Calculations on alpha-Ga2O3 (space group R-3c) with GGA-PBEsol yield a volume of 9.7 Å³ per atom. In the lab, Ga2O3 (C2/m) shows a volume of 10.44 Å³/atom (273 K, diffraction).

With r2SCAN meta-GGA, we obtain for Ta4Au (space group I4/m) (+2% biaxial strain in the (110) plane, other dimensions held) a mean distance to the nearest neighbour of 2.859 Å, a shortest distance from Au to its first shell of neighbours of 2.924 Å and a longest distance from Au to its first shell of neighbours of 3.561 Å.

With HSE06 hybrid DFT, we obtain for Hf2TiN2 (space group R3m) a density of states within about 0.2 eV of the Fermi level of 0.427 states/eV per atom.

Calculations on CdSnBiSb (space group Cm) with GGA-PBEsol yield a density of states within about 0.4 eV of the Fermi level of 0.300 states/eV per atom and a highest zone-centre vibration of the computed cell of 163.6 cm⁻¹.

With r2SCAN+SOC, we obtain for Zr3N2 (space group R-3m) (pressurized to 1.5 GPa) a volume of 14.4 Å³ per atom.

With GGA-PBEsol, we obtain for CaRuIrAs2 (space group I-4m2) an energy of formation of -0.62 eV per atom.

With r2SCAN+SOC, we obtain for MoW3 (space group Immm) a density of states within about 0.2 eV of the Fermi level of 0.422 states/eV per atom and a mean Fermi velocity of 7.241 10⁵ m/s.

With rev-vdW-DF2, we obtain for AgNCO (space group Cmcm) (remark: doubtful: it relaxed to a cell whose proportions differ from the given one's by over 8%) a lowest optical phonon at the zone centre (negative if imaginary) of 15.13 cm⁻¹.

With DFT-LDA, we obtain for BaO2 (space group Cmcm) (uniaxial [010] strain of -2.4%) a calculated smallest direct gap of 2.663 eV.

Calculations on InAl3P4 (space group P-4m2) with PET-OMat-S+D3(BJ) (machine-learned potential) yield a mean lattice thermal conductivity at 300 K of 28.22 W/(m K), a lattice thermal conductivity across the c axis at 300 K of 34.09 W/(m K), a lattice thermal conductivity along the c axis at 300 K of 16.46 W/(m K) and a mean lattice thermal conductivity at 300 K with a single isotope of each element of 28.27 W/(m K).

Calculations on La2PdAl6 (space group P-3m1) with PET-MAD-S 1.6 (machine-learned potential) yield a volume of 20.8 Å³ per atom.

With GGA-PBEsol, we obtain for L12 MnNi3 (+1.6% equibiaxial strain in (001)) a net moment of 1.16 μB per atom. Measurements on unstrained Ni0.75Mn0.25 (Pm-3m) find a saturation moment per atom of 1.02 μB (atomically ordered).

With r2SCAN meta-GGA, we obtain for TiZrSn2As2 (space group P4mm) (remark: without LO-TO splitting) a top optical phonon of 234 cm⁻¹.

Calculations on MgRhZn (space group Amm2) (+3% equibiaxial strain in (100)) with rev-vdW-DF2 yield a density of states within about 0.2 eV of the Fermi level of 0.263 states/eV per atom.

With MACE-MPA-0 (machine-learned potential), we obtain for TiCuAl (space group P4/nmm) (remark: without LO-TO splitting) a top optical phonon of 297 cm⁻¹.

With HSEsol, we obtain for Nb2Mo3 (space group R-3m) a density of states within about 0.2 eV of the Fermi level of 0.432 states/eV per atom.